DFT results

Mn5CrO8 in P1, No. 1
functional: r²SCAN
magnetization M: 0.1 μB/atom

Ge4P2BrCl, 2D sheet, uniaxial strain of +6% in the sheet plane, transverse to the shortest primitive vector, no Poisson relaxation
functional: DFT-LDA
conduction-band effective mass: 0.48 m_e

NaCu3O2 in R-3m, No. 166, under 2.5 GPa pressure
functional: PBE+D3(BJ)
conduction-band effective mass: 2.44 m_e

Hf3ZrO8 in P-4m2, No. 115
functional: r²SCAN
mean atomic volume: 11 Å³/atom

InSc4N5 in R-3m
functional: GGA-PBEsol
calculated density: 5.305 g/cm^3
average nearest-neighbour interatomic distance: 2.241 Å
a-axis lattice constant: 3.193 Å
lattice parameter c: 38.78 Å
In-site bond length averaged over the 6 nearest neighbours: 2.298 Å

Hf2N2S in P63/mmc, No. 194
functional: PET-OMat-S (machine-learned potential)
minimum optical phonon frequency ω_min at the Γ point (imaginary modes negative): 52.45 cm-1

ZrSiO4 in P2, No. 3
functional: GGA-PBEsol
mean atomic volume: 17 Å³/atom
measured: ZrSiO4 (I41/amd): volume 10.95 Å³/atom (diffraction)

TaNiAl2 in I4/mmm, No. 139
functional: GGA-PBEsol
a-axis lattice constant: 3.850 Å
lattice parameter c: 7.792 Å
calculated density: 8.443 g/cm^3
average nearest-neighbour interatomic distance: 2.722 Å

MgSn3O4 in Pm, No. 6
functional: GGA-PBEsol
mean atomic volume: 19 Å³/atom

zinc-blende ZnSe in F-43m, +2.4% uniaxial strain along [110], other dimensions held
functional: MACE-MPA-0 (machine-learned potential)
elastic strain energy: 4.086 meV per atom
uniaxial stress (+ tensile, − compressive): 2.242 GPa

CrF2 in P21/c, No. 14, under uniaxial strain of +2.25% in the [100] direction, other dimensions fixed
functional: GGA-PBE
remark: doubtful
directionally averaged hole effective mass (harmonic mean): 6.447 m_e

Ge2STe in Cm, No. 8, uniaxial strain ε = +2.4% along [100]
functional: rev-vdW-DF2
conduction-band effective mass: 0.18 m_e

HfSiC2 in P3m1
functional: MACE-MPA-0 (machine-learned potential)
ΔEf: -0.1 eV per atom

O3-NaCoO2 in R-3m, +2.4% uniaxial strain along [1-100]
functional: r²SCAN
remark: doubtful
elastic strain energy: 5.046 meV per atom

GeSnS2Se2, sheet, +1.2% biaxial strain in its plane
functional: PBE+D3(BJ)
CBM depth below vacuum: 5.6 eV

B11 TiCu, ε_biax = -0.5% in the (100) plane
functional: WC
remark: doubtful: it includes the strain energy of another functional's geometry
elastic strain energy: 0.281 meV per atom

zinc-blende GaP in F-43m
functional: HSE06@PBE
calculated Eg^dir: 2.436 eV
measured: smallest direct gap 2.78 eV (E0 end point of the alloy series)

ReMoSSe3 in P3m1
functional: rVV10
mean atomic volume: 20 Å³/atom

Cs2IBr in P4/mmm
functional: GGA-PBEsol
static dielectric constant: 8

GaAl3O6 in R3, No. 146
functional: GGA-PBE
a-axis lattice constant: 4.867 Å
lattice parameter c: 13.23 Å
calculated density: 4.526 g/cm^3
average nearest-neighbour interatomic distance: 1.886 Å

Bi2ScAlO6 in P4/mmm, No. 123, under 4 GPa pressure
functional: r²SCAN
conduction-band effective mass: 0.19 m_e

RuCo4Si10 in I4/mmm, No. 139, ε_biax = +2% in the (001) plane
functional: GGA-PBE
strain component in the direction normal to (001): -2.655 %

KFeSSe in Cc, No. 9
functional: GGA-PBEsol
remark: not the ground state
ΔEf: -0.7 eV per atom

ScInN2 in P-6m2, No. 187
functional: GGA-PBEsol
C33: 250.6 GPa
C44: 97.57 GPa